Crystal, Space group, Case, observed, Method, Remark, Workfunction [eV]
cubic BAs, F-43m, "(110) surface, 5.1 Å film", -, HSE, -, 5.90
Fe2Ni(010) surface, "Immm, no. 71", 6.8 Å film, -, GGA-PBEsol, -, 4.57
tungsten digermanide(100) surface, "I4/mmm, no. 139", 5.0 Å film, -, GGA-PBEsol, -, 4.76
aluminum arsenide, -, "thin film exposing the (001) face, about 8 Å thick, with In for the outermost Al", -, GGA-PBE, -, 4.26
TiTaGe2Si2(110) surface, "F222, no. 22", 4.2 Å film, -, r²SCAN, -, 4.49
PtPdGe2(010) surface, "Pmc2_1, no. 26", 6.3 Å film, -, GGA-PBE, -, 4.85
LaFeSi(100) surface, "P4/nmm, no. 129", 8.1 Å film, LaFeSi (P4/nmm): work function 3.2 eV (powder), r2SCAN+rVV10, -, 3.27
HfZrCN(11-20) surface, "R3m, no. 160", 9.7 Å film, -, GGA-PBE, -, 3.20
rocksalt yttrium nitride(110) surface, "Fm-3m, no. 225", 15.6 Å film, -, GGA-PBEsol, -, 2.77
CoNi2Si6(100) surface, "I4/mmm, no. 139", 3.8 Å film, -, GGA-PBEsol, -, 4.70
dititanium nitride(001) surface, "I4_1/amd, no. 141", 8.7 Å film, -, DFT-LDA, -, 3.83
CrMoCN(11-20) surface, "P3m1, no. 156", 7.0 Å film, -, DFT-LDA, doubtful, 4.59